Calculated properties

| Compound | Symmetry | System | Functional | Remark | Result | experiment |
|---|---|---|---|---|---|---|
| LaRhP | P-6m2 | - | DFT-PBEsol | - | lowest optical phonon frequency at Γ (imaginary shown as negative) 98.32 cm⁻¹; basal-plane resistivity due to electron-phonon scattering at 300 K 50.93 uOhm cm; e-ph resistivity at 300 K (I ∥ c) 407.6 uOhm cm; dimensionless electron–phonon coupling λel-ph 1.231; electronic mean free path ℓ at 300 K 2.172 nm | LaRhP (I41md): electron–phonon coupling constant 0.52 (by McMillan's formula, review quoting the group's 2014 measurements) |
| La4AsPBr4 | C2/m | - | HISS | - | theoretical energy band gap 0.0 eV | - |
| MgHg4S4Se | R3m | biaxially strained by -0.8% in the (0001) plane | DFT-HSE06 | - | theoretical direct band gap 0.774 eV; energy relative to the unstrained structure 1.038 meV/atom; average in-plane normal stress (+ tensile, − compressive) -0.798 GPa | - |
| CaAuZn2 | R3m | - | DFT-HSE06 | - | cell volume per atom 22 Å^3/atom | - |
| BeCdGeO4 | I-4 | - | SCAN0 | - | theoretical energy band gap 5.4 eV | - |
| Hg2SiGeP4 | I-4 | - | PET-OMat-S (machine-learned potential) | without LO-TO splitting | top zone-centre optical mode 435 cm⁻¹ | - |
| Ba4SeTe3 | Pmmm | - | DFT-r2SCAN | - | hole effective mass (harmonic mean over directions) 0.476 m_0 | - |
| Pd3Co2CuIn6 | R-3 | - | DFT (LDA) | doubtful: it includes the strain energy of another functional's geometry | enthalpy of formation -0.1 eV atom⁻¹ | - |
| NaYOsH6 | F-43m | - | PBEsol+D3(BJ) | - | bulk modulus B 79 GPa | - |
| Zr2CoSi2 | C2/m | - | optB86b-vdW | - | theoretical energy band gap 0.0 eV | - |
| TiWP | Pmmn | - | DFT-HSE06 | - | density of states within about 0.2 eV of the Fermi energy 0.457 states/eV per atom | - |
| Pb3CdTe4 | Pmmm | biaxially strained by +2% in the (001) plane | PET-OMAD-S (machine-learned potential) | - | lowest optical phonon frequency at Γ (imaginary shown as negative) -46.10 cm⁻¹ | - |